DFT results

## zinc-blende CdTe (F-43m)
r2SCAN+D3 results
bulk modulus: 42 GPa
lab value: bulk modulus = 42.5 GPa (zincblende, ultrasonic)

## AlB2-type TiB2 (P6/mmm)
PBEsol, Reuss's bound at 300 K, on the crystal relaxed again in that results
bulk modulus: 254 GPa
lab value: bulk modulus = 244 GPa

## antifluorite diberyllium boride (Fm-3m)
PET-OMAD, Reuss's bound at 300 K, on a structure that the potential relaxed and DFT didn't results
bulk modulus: 140 GPa
lab value: bulk modulus = 126 GPa (ceramic, ultrasonic velocity)

## half-Heusler zirconium nickel tin (F-43m)
r²SCAN results
bulk modulus: 131 GPa

## cesium tetrachlorocuprate(II) (Cs2CuCl4) (Pnma)
PBE+D3 results
bulk modulus: 13 GPa
lab value: bulk modulus = 15 GPa

## C2CeNi (Amm2)
OFR2, Reuss's bound, as under hydrostatic pressure results
bulk modulus: 157 GPa

## antifluorite magnesium stannide
BEEF-vdW results
bulk modulus: 39 GPa
lab value: bulk modulus = 41.3 GPa (Voigt average from measured stiffnesses)

## calcium iridate (CaIrO3) (Cmcm)
LAK results
bulk modulus: 169 GPa
lab value: bulk modulus = 180.2 GPa (powder, in situ x-ray diffraction under pressure)

## dolomite CaMg(CO3)2 (R-3)
PBE0, Reuss's bound, as under hydrostatic pressure results
bulk modulus: 91 GPa
lab value: bulk modulus = 94.9 GPa (dolomite, isotropic polycrystal average)

## δ-aluminium oxyhydroxide (Pmn2_1)
r²SCAN results
bulk modulus: 172 GPa
lab value: bulk modulus = 152 GPa (powder, static compression)

## perovskite sodium manganese trifluoride
r2SCAN+U results
bulk modulus: 67 GPa

## Cs2HgCl4 (Pnma)
r2SCAN, Reuss's bound, as under hydrostatic pressure results
bulk modulus: 9 GPa